DFT-PBE run on cesium peroxide (space group Immm), at 1 gigapascals finished: V/N = 26.4 Å³/atom [experiment: CsO (Immm) at ambient pressure: volume 26.11 Å³/atom (diffraction)]